Computed values

With r²SCAN+rVV10, we obtain for the point defect Hf_Ti (3-fold site) in α-titanium aluminum carbide 312 (1 in 24) a substitution energy E_sub of 0.27 eV.
Calculations on Zn substituting for Al in CsAlO2 (Fd-3m) (1 in 8) with WC yield a calculated largest energy gap near the Fermi level of 4.096 eV and a calculated HOMO-LUMO gap of 0.000 eV.
Calculations on zincblende aluminum phosphide (F-43m) with PBEsol yield a bulk modulus B of 87 GPa. Experiment gives it a bulk modulus of 95 GPa.
With rev-vdW-DF2, we obtain for Bi2TeI (R-3m) (under -1.6% of biaxial strain in the (0001) plane (on the ordered crystal's own axes)) a unit-cell edge length a of 4.349 Å and a cell length c of 54.89 Å. Measurements on unstrained Bi2TeI (R-3m) find a = 4.38 Å (XRD).
Calculations on the neutral point defect Ge_i in ordered Ge0.25Si0.75 (P3m1) (36-atom cell) with r²SCAN yield a calculated HOMO-LUMO gap of 0.000 eV.
Calculations on the neutral point defect V_K in parascandolaite (potassium magnesium fluoride) (40-atom cell, from the pure elements) with SevenNet-0+D3(BJ) (machine-learned potential) yield a ΔE_f of 5.77 eV.
Calculations on the point defect Zn_In in ordered In0.5Ga0.5Te (R-3m) (1 in 7) with PET-OMat-S (machine-learned potential) yield a substitution energy E_sub of 0.24 eV.
With PBE, we obtain for a thin film exposing the (100) face of MnFeB2 (about 7 Å thick (on the ordered crystal's own axes), with Ru for the outermost Fe) a net spin moment of 0.78 Bohr magnetons per atom.
With r²SCAN, we obtain for CdMg2O3 (R3) a cell volume per atom of 13.3 Å³/atom.
With PET-OMAD-S (machine-learned potential), we obtain for a 2D slab of Sn2ZrPtS4Se4 (remark: doubtful: the cell and its end members may not have kept one structure) a ΔE_mix vs. isostructural 2D SnPtS2Se2 and 2D SnZrS2Se2 of 34.35 meV atom⁻¹.
Calculations on a neutral N vacancy (next to 6 Sc) in Sc3InN4 (C2/m) (32-atom cell) with r²SCAN+D3(BJ)-ATM yield a calculated largest energy gap near the Fermi level of 0.712 eV and a calculated HOMO-LUMO gap of 0.000 eV.
With PBEsol, we obtain for nickel (Ni) a net spin moment of 0.66 Bohr magnetons per atom. Measurements on Ni (Fm-3m) find a saturation moment per atom of 0.6 μB (bulk value).
Calculations on a 2D slab of ordered W0.4Mo0.6S0.6Se1.4 (Cm) (2 layers) with optB88-vdW (remark: doubtful) yield an EA of 4.28 eV.
With HSE06, we obtain for a 2D slab of antimony selenide (Sb2Se3) (Pnma) (1 layer) a VBM depth below vacuum of 5.57 eV. Measurements on Sb2Se3 (orthorhombic, Pbnm setting, Pnma) find an ionisation energy of 5.13 eV ((100) face, XPS valence band edge and secondary electron cut-off).
With PBE, we obtain for Ge substituting for Al in LaAlO3 (I4/mcm) (1 in 8) a unit-cell edge length a of 5.375 Å, a cell length c of 7.766 Å, an avg. dopant–NN distance (6 neighbors) of 1.912 Å and an atomic volume change ΔΩ/Ω_0 of 0.761 %.
Calculations on a 2D slab of BiSbSe3 with PBEsol yield an EA of 5.03 eV.
With LDA, we obtain for a (100)-oriented surface of Rb2PtS2 (Immm) (7.4 Å film) (remark: doubtful: it includes the strain energy of another functional's geometry) a surface energy γ of 1.01 J/m^2.
With r²SCAN, we obtain for PtNi3Ge2Si2 (Amm2) an enthalpy of formation of -0.29 eV/atom.
Calculations on a 2D slab of boron arsenide (BAs) (P6_3/mmc) (1 layer) with PBE yield an EA of 4.00 eV.
With r²SCAN, we obtain for a (100)-oriented surface of sodium tellurite (Na2TeO3) (Pma2) (15.9 Å film) a VBM depth below vacuum of 4.24 eV.
Calculations on SnSiGe2 (Cm) with PBEsol yield an average nearest-neighbor distance around Sn (CN = 4) of 2.608 Å.
With SevenNet-0 (machine-learned potential), we obtain for the point defect Sb_V in WVS3Se (P3m1) (1 in 4) (remark: doubtful: it includes the strain energy of another functional's geometry) a substitution energy E_sub of 2.82 eV.
Calculations on a (11-20)-oriented surface of ordered Hf0.5Ti0.5SiC2 (P3m1) (6.5 Å film) with PBE yield a VBM depth below vacuum of 3.88 eV.
With r²SCAN, we obtain for a neutral Fe vacancy in FeCoNi (P3m1) (27-atom cell, from the pure elements) (remark: doubtful: it includes the strain energy of another functional's geometry) a ΔE_f of 1.45 eV.
With PBE, we obtain for Zn substituting for Be (site 3 of 3) in Be5Fe2Al4 (C2/m) (1 in 15) a unit-cell edge length a of 7.606 Å, a unit cell dimension b of 4.402 Å, a cell length c of 7.877 Å, an avg. dopant–NN distance (6 neighbors) of 2.304 Å and an atomic volume change ΔΩ/Ω_0 of 1.973 %.
With LDA, we obtain for a (110)-oriented surface of cubic cadmium sulfide (F-43m) (6.3 Å film) an EA of 4.58 eV. When CdS (P63mc) is measured, the electron affinity is 4.8 eV (single crystal, photoemission).
With LDA, we obtain for the neutral point defect Sb_i in ordered In0.5Ga0.5As0.5Sb0.5 (R3m) (28-atom cell) a DOS near E_F (about ±0.4 eV) of 0.154 states/eV per atom.
Calculations on YSc5N6 (C2/m) with PET-OMAD-S (machine-learned potential) yield a bulk modulus B of 193 GPa.
With LDA, we obtain for Nb5C2N3 (P-6m2) an enthalpy of formation of -1.05 eV/atom.
With CHGNet 0.3.0+D3(BJ) (machine-learned potential), we obtain for a (110)-oriented surface of zinc selenide (ZnSe) (11.9 Å film) a surface energy γ of 0.51 J/m^2. As measured, the (110) surface of ZnSe (F-43m) has a surface energy of 0.6 J/m² ((110) face, fracture energy, fracture experiments).
With PBE+D3(BJ), we obtain for the point defect Sb_Se (site 1 of 3) in ordered W0.75Mo0.25S1.25Se0.75 (P3m1) (1 in 9) a unit-cell edge length a of 3.200 Å, a cell length c of 24.81 Å, an avg. dopant–NN distance (3 neighbors) of 2.773 Å and an atomic volume change ΔΩ/Ω_0 of 0.456 %.
Calculations on ZrSn2SSe5 (P3m1) with PBE+D3(BJ) yield a unit-cell edge length a of 3.785 Å and a cell length c of 18.07 Å.